Computed values

PdPtRb4C4 [P-3m1, trigonal] | HSE06@PBE | calculated direct gap Eg,dir: 2.274 eV
MgCdZnO3 [P3m1], +4.5% uniaxial strain along [0001] | revPBE+D3 | calculated direct gap Eg,dir: 0.493 eV
InLiPCl [P-6m2, hexagonal] | RPBE | density of states within about 0.2 eV of the Fermi energy: 0.849 states/eV per atom | average electron speed at the Fermi level: 2.220 10⁵ m/s
layered hexagonal aluminium nitride [P63/mmc, hexagonal] | DFT-PBEsol (remark: without LO-TO splitting) | ω_max(Γ): 688 1/cm; vs observed: AlN (F-43m): highest zone-centre phonon 646 cm⁻¹ (film, infrared spectroscopic ellipsometry)
tripotassium bismuthide (K3Bi) [Fm-3m, cubic], P = 2 GPa | DFT-PBE (remark: doubtful) | mh* (harmonic average over directions): 0.262 m_e
CdZnSSe [Pmm2], at 1.5 GPa | DFT-PBE | mh* (harmonic average over directions): 0.267 m_e
diarsenic triselenide (As2Se3), ultrathin sheet, strained +2.4% along both in-plane axes | DFT (r2SCAN) (remark: doubtful: it relaxed to a cell whose proportions differ from the given one's by over 8%) | strain energy Es: 5.510 meV per atom | average in-plane stress (tensile positive): 0.664 N/m
hexagonal GST147 | HSE06@PBE (remark: doubtful: the step to a band edge, which was taken from another method's bands, may not hold here) | calculated bandgap: 0.30 eV; vs observed: GeSb4Te7 (amorphous): optical gap 0.5 eV (film, optical transmission)